Simulation summary

| Crystal | Space group | Case | Theory | Remark | Result | expt. |
|---|---|---|---|---|---|---|
| Li2AgBi | F-43m | under uniaxial strain of +1.5% in the [001] direction, other dimensions fixed | DFT-PBEsol | - | mean density of states in a window of roughly ±0.2 eV centred on E_F 0.070 states/eV per atom; E_strain 0.452 meV/atom; uniaxial normal stress (compression negative) 0.744 GPa | - |
| Ti6GaSn | P-6m2 | - | DFT (r2SCAN) | doubtful | mean density of states in a window of roughly ±0.2 eV centred on E_F 0.668 states/eV per atom | - |
| GeHf2N4 | Pm | - | HSE06@PBE | - | calculated E_gap 2.71 eV | - |
| Al2TaNbO8 | Cm | - | r2SCAN+rVV10 | - | calculated E_gap 4.14 eV | - |
| Ag2FeO2 | R-3m | - | PET-OMat-S (machine-learned potential) | doubtful: it relaxed to a cell whose proportions differ from the given one's by over 8% | mean atomic volume 12.3 Å³ per atom | - |
| SnSi4C5 | I-4m2 | - | MACE-MPA-0 (machine-learned potential) | - | bulk modulus B_0 195 GPa | - |
| Th2Cu | I4/mcm | - | MACE-MPA-0 (machine-learned potential) | - | min. optical phonon freq. at Γ (imag. as negative) 40.86 cm⁻¹ | - |
| B4NPAs2 | R3m | - | GFN1-xTB (tight binding) | - | min. optical phonon freq. at Γ (imag. as negative) 110.0 cm⁻¹ | - |
| GaP | P63mc | constrained to the GaAs lattice | DFT-PBE | without LO-TO splitting | highest phonon wavenumber at q = 0 (without LO–TO splitting) 300 cm⁻¹ | unstrained GaP (F-43m): highest zone-centre phonon 364.8 cm⁻¹ (far-infrared ellipsometry) |
| WMo3O12 | Pm | under biaxial strain of +2% in the (001) plane | rev-vdW-DF2 | - | E_strain 7.395 meV/atom; average in-plane stress (σ_xx + σ_yy)/2 (tensile > 0) 4.588 GPa | - |
| Sr2NbSnO6 | P4/mmm | - | PW91 | - | mean density of states in a window of roughly ±0.2 eV centred on E_F 0.278 states/eV per atom | - |
| Ta4NbCr3C4 | Pm | - | PET-OMat-S (machine-learned potential) | - | mean atomic volume 12.5 Å³ per atom | - |